According to r²SCAN, BaAu2P4 (space group No. 70) has a cell volume per atom of 23.3 A^3/atom. Measurements on it find a volume of 22.54 Å³/atom (293 K, diffraction).